Q: What does r²SCAN give for the sodium copper oxide NaCu3O4 (No. 223)?
A: The formation energy is -0.93 eV per atom.

Task: estimate the r²SCAN result for intermetallic Sc2Zr6Ir (No. 148).
Answer: formation energy -0.21 eV per atom

Task: estimate the r²SCAN result for AgGaSi2As4 (No. 7).
Answer: formation energy -0.14 eV per atom

Task: estimate the r2SCAN+rVV10 result for the lead bismuth telluride Pb3Bi2Te6 (No. 166).
Answer: formation energy -0.39 eV per atom

Task: estimate the HSE result for HfGe3O8 (No. 12).
Answer: formation energy -2.10 eV per atom

Task: estimate the rev-vdW-DF2 result for tungstenite (tungsten disulfide) (No. 194).
Answer: formation energy -0.89 eV per atom
In experiments on WS2 (P63/mmc), the formation enthalpy is -259.4 kJ/mol (thermochemical tables).

Task: estimate the HSE result for ZnGaAlSiN4 (No. 82).
Answer: formation energy -0.93 eV per atom

Q: What does r²SCAN give for the lithium manganese telluride LiMn3Te4 (No. 215)?
A: The formation energy is -0.60 eV per atom.

Q: What does r²SCAN give for SrSbO2Br (No. 63)?
A: The formation energy is -2.21 eV per atom.

Q: What does r2SCAN+rVV10 give for Rb2TeS2 (No. 36)?
A: The formation energy is -0.99 eV per atom.

Q: What does r2SCAN+U give for Ni(NO3)2 (nickel(II) nitrate) (No. 14)?
A: The formation energy is -0.59 eV per atom.
As measured, Ni(NO3)2 (phase not stated) has a formation enthalpy of -99.2 kcal/mol, or -0.478 eV/atom (298 K).

Task: estimate the r²SCAN result for TiNb3Zn (I4mm).
Answer: formation energy -0.06 eV per atom